Calculations on tetragonal Nb3Mo5 (P4/mmm, no. 123) with GGA-PBEsol yield a density of states N(E) averaged over approximately E_F ± 0.2 eV of 0.487 states/eV per atom, a G_H of 102.8 GPa, a Hill-averaged Young's modulus of 270.4 GPa, a single-crystal elastic constant C11 of 439.5 GPa, a single-crystal elastic constant C12 of 143.0 GPa and a single-crystal elastic constant C13 of 152.9 GPa.
With HSE, we obtain for monoclinic La6SbAs2Te3 (C2/m, no. 12) a cell volume per atom of 32.4 Å³/atom.
Calculations on cubic IrKRb2O6 (Fm-3m, no. 225) with SevenNet-0 (machine-learned potential) yield a cell volume per atom of 18.3 Å³/atom.
With optB88-vdW, we obtain for CaTaN2 (R-3m) an enthalpy of formation of -1.58 eV atom⁻¹. When it is measured, the formation enthalpy is -643.7 kJ/mol (powder, high-temperature oxide melt drop solution calorimetry).
With r²SCAN, we obtain for ZnTe (F-43m) (-0.5% biaxial strain in the (001) plane) a cell volume per atom of 28.4 Å³/atom. As measured, unstrained ZnTe (F-43m) has a volume of 28.22 Å³/atom (diffraction).
With GLLB-SC, we obtain for tetragonal Tl2CdSiSe4 (I-42m, no. 121) a calculated direct band gap of 1.964 eV.
With GGA-PBEsol, we obtain for tetragonal MgB2GeN4 (I-42m, no. 121) an ε(0) of 11.3.
With MACE-MPA-0 (machine-learned potential), we obtain for Li5PO (P4/mmm) a lowest Γ-point phonon frequency excluding acoustic modes (imaginary reported as negative) of 172.1 1/cm.
With AM05, we obtain for FeSi-type AlPt (under uniaxial strain of +2.4% in the [111] direction) a density of states N(E) averaged over approximately E_F ± 0.2 eV of 0.206 states/eV per atom, a total energy per atom referenced to zero strain of 5.165 meV atom⁻¹ and a uniaxial stress (tension positive) of 4.806 GPa.
With r2SCAN+D3(BJ), we obtain for CdZnSnSe4 (I-4) (+2% biaxial strain in the (001) plane) a lowest Γ-point phonon frequency excluding acoustic modes (imaginary reported as negative) of 58.88 1/cm, a mean high-frequency relative permittivity of 7.049 and an orientationally averaged refractive index in the long-wavelength limit of 2.655.
With HSE, we obtain for rhombohedral CdPd3 (R-3m, no. 166) a cell volume per atom of 16.0 Å³/atom.
Calculations on orthorhombic PtNb (Amm2, no. 38) with PBEsol+DMFT yield a largest screened d-shell local moment in the paramagnetic phase of 0.162 Bohr magnetons, a largest equal-time local magnetic moment of any d shell of 1.752 Bohr magnetons and a mass enhancement factor of 1.115.
Calculations on rhombohedral ZnHgMg2Te4 (R3m, no. 160) with HSE yield a calculated direct band gap of 1.361 eV.
Calculations on orthorhombic Cs2P2S5O (Imm2, no. 44) with GGA-PBEsol (remark: doubtful) yield a hole conductivity effective mass (directional harmonic mean) of 1.378 m_0.
Calculations on tetragonal V3S2 (I4/mmm, no. 139) with r2SCAN+D3(BJ) (remark: without LO-TO splitting) yield a highest optical phonon frequency at Γ of 415 1/cm.
With M05-2X, we obtain for tetragonal Ga4NAs2Sb (I-4, no. 82) (remark: doubtful) a calculated band gap of 2.70 eV.